First-principles data

Q: What does PET-OMat-S (machine-learned potential) give for WVO4 in Cmmm (remark: doubtful: it relaxed to a cell whose proportions differ from the given one's by over 8%)?
A: The lowest optical phonon at the zone centre (negative if imaginary) is 152.3 cm⁻¹.

Task: estimate the PBEsol result for a nickel atom occupying a cobalt lattice site (12-fold site) in orthorhombic VWCo₂Si₂ in Pmc2₁ (with 25% nickel).
Answer: lattice constant a 3.538 Å, lattice constant b 6.831 Å, lattice constant c 5.969 Å, mean distance from the doped site to its 12 nearest neighbours 2.578 Å and change in volume per atom 0.417 %

Task: estimate the LDA result for β-trisilicon tetranitride in P6₃/m (remark: doubtful: it includes the strain energy of another functional's geometry).
Answer: formation energy -1.40 eV per atom
Measurements on it find a formation enthalpy of -1.226 eV/atom (powder, 298.15 K, fluorine combustion calorimetry).

Task: estimate the mBJ result for Sc2GaN3 in Immm.
Answer: theoretical widest gap near the Fermi level 1.878 eV and theoretical gap between filled and empty levels 1.878 eV

Q: What does EAM (force field) give for the (001) surface of Fe2CoNi in Cmcm (6.2 Å film)?
A: The surface energy is 1.67 J/m².

Q: What does PBEsol give for monoclinic In₂Ga₃As₅ in C2?
A: The volume is 24.7 Å³ per atom.

Q: What does PBEsol give for a neutral sodium vacancy defect (site 2 of 2) in cubic Na₂Cd₃S₄ in P4̄3m (36-atom simulation cell)?
A: The mean outward shift of the defect site's first shell of neighbours is -0.118 Å and the largest shift of a host atom is 0.118 Å.

Task: estimate the HSE06 result for rocksalt caesium fluoride in Fm3̄m.
Answer: theoretical smallest direct gap 7.512 eV

Q: What does PBEsol give for CsCl-type caesium auride (remark: doubtful: it includes the strain energy of another functional's geometry)?
A: The formation energy is -0.15 eV per atom.

Task: estimate the PBE result for the hexagonal ScAl₂P₃ (112̄0) surface in P6̄m2 (slab thickness = 3.6 Å).
Answer: electron affinity 4.60 eV

Task: estimate the LDA result for the monoclinic Sc₄InN₅ (100) surface in C2/m (slab thickness = 18.4 Å).
Answer: work function 3.27 eV

Task: estimate the MACE-MPA-0 (machine-learned potential) result for orthorhombic Mn₃Pd₂Au in Cmmm (remark: doubtful: it relaxed to a cell whose proportions differ from the given one's by over 8%).
Answer: lowest optical phonon at the zone centre (negative if imaginary) 65.14 cm⁻¹

Task: estimate the MACE-MPA-0 (machine-learned potential) result for anatase-type tin(IV) oxide.
Answer: elastic constant C44 32.20 GPa, Poisson's ratio (Hill average) 0.342, longitudinal speed of sound in a polycrystal 5.462 km/s, transverse speed of sound in a polycrystal 2.678 km/s and elastic Debye temperature 370.4 K
When SnO2 (P42/mnm) is measured, the Poisson's ratio is 0.29 (single crystal, Voigt-Reuss-Hill average of ultrasonic elastic constants), the longitudinal speed of sound is 7.046 km/s (single crystal, Voigt-Reuss-Hill average of ultrasonic elastic constants), the transverse speed of sound is 3.75 km/s (polycrystal, ultrasonic) and the Debye temperature is 555 K (single crystal, from elastic constants, from ultrasonic elastic constants).

Task: estimate the PBE+D3(BJ) result for a nanosheet of orthorhombic Hg₂GeO₄ in Fddd (thickness of 2 layers) (remark: doubtful).
Answer: theoretical band gap 2.25 eV

Task: estimate the PBEsol result for the hexagonal close-packed nickel (101̄0) surface (slab thickness = 10.6 Å).
Answer: work function 5.08 eV
When Ni (Fm-3m) is measured, the work function is 5.01 eV (outgassed surface, photoelectric threshold).

Q: What does PBEsol give for the (0001) surface of hcp Ag in P63/mmc (7.1 Å film)?
A: The surface energy is 0.98 J/m².
In experiments on Ag (Fm-3m), the mean surface energy is 1.14 J/m².